Simulation summary

Magnéli phase V₈O₁₅ was studied in r2SCAN+U, where its formation enthalpy equals -2.48 eV/atom. As measured, it has a formation enthalpy of -5490 kJ/mol (powder, 298.15 K, combustion calorimetry). Ni₂GaGe₃ (space group P-4m2) was studied in r2SCAN, where its formation enthalpy equals -0.20 eV/atom. Within r2SCAN, strontium bismuth niobium oxide (space group Cmc2₁) is found to have a formation enthalpy of -2.50 eV/atom. Within r2SCANh, Sr₇Mg₁₆HgP₁₆ (space group Cm) is found to have a formation enthalpy of -1.06 eV/atom. Within r2SCAN, LaOS (space group Cmce) is found to have a formation enthalpy of -2.91 eV/atom. Within r2SCAN+U, Li₂Ni₃SnO₈ (space group C2/m) is found to have a formation enthalpy of -1.43 eV/atom. GaPb₄ (space group I4/m) was studied in r2SCAN, where its formation enthalpy equals 0.08 eV/atom. Within r2SCAN, Sc₂ZnN (space group Cmcm) is found to have a formation enthalpy of -1.24 eV/atom. FeV₂O₆ (space group C2/m) was studied in r2SCAN+U, where its formation enthalpy equals -2.19 eV/atom. Experimentally, FeV2O6 (phase not stated) has a formation enthalpy of -1899 kJ/mol, or -2.187 eV/atom (298 K). Within r2SCAN, RbPt₄Ge₄ (space group I4/m) is found to have a formation enthalpy of -0.49 eV/atom. ordered Mg₀.₅Hg₀.₅Se (space group I-42d) was studied in HSE06, where its formation enthalpy equals -0.86 eV/atom. Within PBEsol, Nb₆RhAu (space group Pm-3) is found to have a formation enthalpy of -0.21 eV/atom.